formula	symmetry	case	functional	remark	result	experiment
Mg3MoP4	No. 31	+0.5% uniaxial strain parallel to [100]	DFT-HSE06	-	longest distance from Mg to its first shell of neighbours 2.593 Å; mean transverse strain -0.199 %	-
B6P2AsSb3	No. 156	-	DFT-r2SCAN	-	density 5.171 g/cm³; mean distance to the nearest neighbour 2.082 Å; lattice constant a 3.483 Å; lattice constant c 17.33 Å; mean distance from the B site to its 4 nearest neighbours 2.146 Å	-
VBiTe	No. 31	-	BEEF-vdW	not the ground state	net moment 0.7 μB/atom	-
MgYAu2Hg2	No. 164	using the MgYAu2Zn2 cell parameters	DFT-PBEsol	without LO-TO splitting	top optical phonon 254 cm-1	-
MgCd2Zn3Se6	P3m1	-	PET-MAD-S 1.6 (machine-learned potential)	without LO-TO splitting	top optical phonon 320 cm-1	-
AlB2-type TiB2	-	-	HSEsol+SOC	-	volume 8 Å³/atom	volume = 8.55 Å³/atom (diffraction)
LaCo2GeSi	No. 107	-	vdW-DF3-opt2	-	density of states within about 0.2 eV of the Fermi level 0.803 states/eV per atom	-
NaSe2F2	No. 12	-	r²SCAN+rVV10	-	volume 18 Å³/atom	-
In3Ga3S3TeSe2	No. 157	-	rVV10	-	energy of formation -0.5 eV/atom	-
ordered InP0.25As0.25Sb0.5	No. 25	-	r²SCANh	-	calculated band gap 0.5 eV	-
B3P2Bi	P3m1	-	DFT-HSE06	-	volume 14 Å³/atom	-
Ga4In2PSb5	No. 156	(11-20) biaxial strain, ε_∥ = +2.4%, ε_⊥ = 0	DFT-r2SCAN	without LO-TO splitting	top optical phonon 324 cm-1	-
Ti2Se3	No. 167	ε_biax = +0.5% in the (0001) plane	DFT-PBEsol	-	density of states within about 0.2 eV of the Fermi level 0.798 states/eV per atom; energy relative to the unstrained cell 0.331 meV/atom; mean in-plane stress, positive in tension 0.598 GPa	-
B20 RuSi	-	-0.5% uniaxial strain parallel to [110]	DFT-HSE06	-	calculated band gap 0.7 eV	unstrained RuSi (P213): band gap = 0.31 eV (activated resistivity)
ordered Mg0.75Zn0.25GeO3	No. 5	-	DFT-PBEsol	-	energy of formation -2.1 eV/atom	-
Ba2Zn4AlGaSn2	Amm2	-	r²SCAN+D3(BJ)	-	energy of formation -0.4 eV/atom	-
Ag2ZnSnS4	I-42m	-	vdW-DF3-opt1	-	volume 22 Å³/atom	-
CsRb3K2As2	P3m1	-1% uniaxial strain along [0001]	DFT-HSE06	-	calculated band gap 0.5 eV	-
TiTaNb6	No. 38	-	DFT-r2SCAN	-	electron-phonon coupling constant λ 1.515; electrons' mean free path at 300 K 1.625 nm	-
TiZr2V	F-43m	-	MACE-MPA-0 (machine-learned potential)	-	lowest optical phonon at the zone centre (negative if imaginary) -63.14 cm⁻¹	-
β-Co2P2O7	-	-	HISS	-	volume 11 Å³/atom	volume = 11.36 Å³/atom (298 K, diffraction)
K2SrSnS4	I-42m	-4.5% biaxial strain in the (001) plane	DFT-r2SCAN	-	static permittivity 9	-
Mn5Ir	No. 12	-	MACE-MPA-0 (machine-learned potential)	not the ground state	energy of formation -0.1 eV/atom	-
InTi3Ag2	P4/mmm	-	DFT-r2SCAN	-	volume 18 Å³/atom	-